DFT results

[AM05] ScCu2AlO4(11-20) slab (P-3m1, #164), 6.0 Å thick: calculated band gap Eg = 1.91 eV
[r2SCAN+rVV10] PtNiSi(11-20) slab (P3m1, #156), 3.9 Å thick: calculated band gap Eg = 0.00 eV; vs lab value: bulk PtNiSi (P-62m): band gap 0 eV (metallic, no gap)
[PBE+D3(BJ)] CdZnS2(11-20) slab (P3m1, #156), 7.9 Å thick: calculated band gap Eg = 2.20 eV
[PBE0@PBE] zincblende cadmium(II) telluride(110) slab (F-43m, #216), 9.4 Å thick: calculated band gap Eg = 2.72 eV; vs lab value: bulk CdTe (zincblende, F-43m): band gap 1.49 eV (298 K, direct)
[HSE06+D3(BJ)] CdCl2 (R-3m): calculated band gap Eg = 4.88 eV; vs lab value: band gap 6.4 eV (single crystal, near-normal-incidence reflectance)
[DFT-LDA] Y2Sc2AlIn3N8 (P2, #3): calculated band gap Eg = 1.04 eV
[HSE03] alpha-gallium sesquioxide: calculated band gap Eg = 4.25 eV; vs lab value: band gap 5.1 eV (α, corundum)
[WC] indium monoarsenide, (110)-cut slab, approximately 9 Å thick: calculated band gap Eg = 0.96 eV
[HSE06 hybrid DFT] S (P3121): calculated band gap Eg = 2.78 eV; vs lab value: S (Fddd): band gap 2.5 eV
[DFT (PBEsol)] NbZrN2 (P-6m2), (11-20) surface, 9.1 Å film: calculated band gap Eg = 0.00 eV
[DFT (PBEsol)] InAlN2 (R3m), (11-20) surface, 5.0 Å film: calculated band gap Eg = 0.52 eV; vs lab value: Al0.5In0.5N (alloy, wurtzite, P63mc): optical gap 2.56 eV (film, sputtered on sapphire, degenerate n-type 10^20-10^21 cm-3, Burstein-Moss shifted)
[HSE06@PBE] NbNO(110) slab (I4_1md, #109), 7.0 Å thick: calculated band gap Eg = 3.33 eV; vs lab value: NbNO (P21/c): band gap 2.1 eV (film)